DFT results

[HSE] M'-type yttrium tantalate: V/N = 12 Å³ per atom; vs lab value: volume 12.25 Å³/atom (diffraction)
[revPBE+D3] BiCu3S3 in P212121 (remark: it relaxed far from the starting structure): V/N = 17 Å³ per atom; vs lab value: volume 19.26 Å³/atom (diffraction)
[RPBE] rock-salt strontium selenide in Fm3̄m, No. 225: V/N = 32 Å³ per atom; vs lab value: volume 30.23 Å³/atom (diffraction)
[LAK] rhombohedral perovskite caesium germanium iodide: V/N = 47 Å³ per atom; vs lab value: volume 42.79 Å³/atom (293 K, diffraction)
[optB88-vdW] portlandite hydrated lime: V/N = 11 Å³ per atom; vs lab value: volume 10.96 Å³/atom (diffraction)
[HSEsol] lacunar spinel V₄GaS₈ in F4̄3m, No. 216: V/N = 18 Å³ per atom; vs lab value: volume 17.34 Å³/atom (diffraction)
[r2SCAN0] Ni2Si in Pnma: V/N = 10 Å³ per atom; vs lab value: volume 10.92 Å³/atom (diffraction)
[r2SCAN+rVV10] Aurivillius-phase strontium bismuth niobate in Cmc2₁, No. 36: V/N = 14 Å³ per atom; vs lab value: volume 13.53 Å³/atom (diffraction)
[r2SCAN+D3] bismoclite (bismuthyl chloride): V/N = 19 Å³ per atom; vs lab value: volume 18.52 Å³/atom (diffraction)
[r2SCAN+D3] SrHI₃O₉ in P2₁/c, No. 14: V/N = 15 Å³ per atom
[r2SCANh] orthorhombic SiS2 in Ibam: V/N = 27 Å³ per atom; vs lab value: volume 24.65 Å³/atom (diffraction)
[GGA-PBE] InRbS₂ in C2/c, No. 15: V/N = 31 Å³ per atom; vs lab value: volume 29.33 Å³/atom (diffraction)
[AM05] Ta₂Rb₃AsS₁₁ in Cc, No. 9: V/N = 28 Å³ per atom; vs lab value: volume 25.67 Å³/atom (100 K, diffraction)
[vdW-DF3-opt2] Cd₂EuP₂ in P3̄m1, No. 164: V/N = 23 Å³ per atom
[HSE] chalcopyrite ZnGeAs2 in I-42d: V/N = 23 Å³ per atom; vs lab value: volume 22.40 Å³/atom (diffraction)
[r2SCAN+D4] dimolybdenum carbide in Pbcn, No. 60: V/N = 12 Å³ per atom